Simulation summary

indium(I) chloride, 2D slab / HSE / ionization energy: 5.7 eV
zinc-blende GaSb (space group F-43m), (110) surface, 10.8 Å film / PBEsol+D3(BJ) / ionization energy: 4.4 eV; vs experimental value: ionisation energy = 4.79 eV (single crystal, (110) face, 1x1 surface)
ordered Mg0.5Hg0.5I2 (space group P2_1/m, No. 11), 2D slab, layer count 1 / MS2 / ionization energy: 6.4 eV
SnGeSTe (space group R3m, No. 160), (11-20) surface, 4.2 Å slab / HSE / ionization energy: 5.2 eV
beta-silicon nitride (space group P6_3/m, No. 176), (0001) surface, 5.9 Å slab / GGA-PBE / ionization energy: 6.1 eV
ordered SnSe0.5Te0.5 (space group R-3m, No. 166), (11-20) surface, 4.3 Å slab / revTPSS / ionization energy: 4.8 eV
ordered Ga0.5Al0.5N (space group P3m1, No. 156), (11-20) surface, 9.5 Å slab / HSE06@PBE / ionization energy: 6.7 eV
indium monotelluride (space group C2/m, No. 12), (110) surface, 12.4 Å slab / GGA-PBEsol / ionization energy: 5.2 eV
TiBr3 (space group R-3), sheet, 1 layer / r2SCAN+rVV10 / ionization energy: 5.5 eV
MgHf2O5 (space group Cmcm), (001) surface, 10.5 Å film / GGA-PBE / ionization energy: 5.4 eV
ordered In0.8Al0.2P (space group Imm2, No. 44), (100) surface, 4.1 Å slab / GGA-PBE / ionization energy: 5.5 eV
strontium sulfite (space group P2_1/m, No. 11), (010) surface, 13.1 Å slab / GGA-PBEsol / ionization energy: 5.9 eV
Na2MgCl4 (space group Pbam), (100) surface, 13.7 Å film / GGA-PBEsol / ionization energy: 6.7 eV
magnesia (space group Fm-3m, No. 225), (110) surface, 17.9 Å slab / r2SCAN+rVV10 / ionization energy: 4.9 eV; vs experimental value: MgO (Fm-3m): ionisation energy = 9.1 eV (UPS)
gallium(II) sulfide (space group R-3m, No. 166), 2D slab, layer count 1 / PBE0@PBE / ionization energy: 7.2 eV; vs experimental value: GaS (P63/mmc): ionisation energy = 6.5 eV (ultraviolet photoemission in ultrahigh vacuum)
zinc-blende Si0.5Ge0.5, (110) surface, H-terminated 15.9 Å slab / GGA-PBE / ionization energy: 4.5 eV